Simulation summary

- Cd3STe2 (P1, triclinic), with the lattice vectors of Hg3STe2: DFT-PBEsol average distance from each atom to its closest neighbor 2.659 Å
- Ni3Pt2Si4 (P3m1, trigonal): DFT-HSE06 (remark: doubtful: it relaxed to a cell whose proportions differ from the given one's by over 8%) atomic volume 13.8 Å^3/atom
- AcLi3Sb2 (P-3m1, trigonal): DFT-HSE06 atomic volume 24.3 Å^3/atom
- AlMo3C2 MAX phase: DFT-PBEsol bulk modulus B 231 GPa
- LaSeCl (Pmmn, orthorhombic): r2SCAN+D3(BJ) formation energy per atom -2.51 eV/atom
- AuAgC4N4 (P2/c): DD-r2SCANH calculated band gap 5.33 eV
- Ne (P63/mmc), at 1.5 GPa: PET-OMat-S+D3(BJ) (machine-learned potential) (remark: doubtful: it relaxed to a cell whose proportions differ from the given one's by over 8%) GH 14.29 GPa, Young's modulus (Voigt–Reuss–Hill average) 36.53 GPa, elastic stiffness constant C11 60.16 GPa, elastic stiffness constant C12 12.74 GPa, elastic stiffness constant C13 21.27 GPa, elastic stiffness constant C33 28.44 GPa
- IrNbTa (Fmmm, orthorhombic): SevenNet-l3i5 (machine-learned potential) bulk modulus B 212 GPa
- Ir7Nb5 (Pmm2, orthorhombic): DFT-PBEsol calculated band gap 0.00 eV
- Zn2TiO4 (P4322), -1.5% biaxial strain in the (001) plane: DFT-HSE06 atomic volume 10.7 Å^3/atom; vs experiment: unstrained Zn2TiO4 (P4322): volume = 10.81 Å³/atom (diffraction)
- SiS2 (P6_322, hexagonal): DFT-PBEsol atomic volume 27.7 Å^3/atom; vs experiment: SiS2 (I-42d): volume = 21.34 Å³/atom (diffraction)
- AlCd4Hf5 (P4/mmm, tetragonal), (001) in-plane biaxial strain of +1%: DFT-r2SCAN density of states within about 0.2 eV of the Fermi energy 0.839 states/eV per atom, mean in-plane stress σ∥ (positive = tensile) 0.905 GPa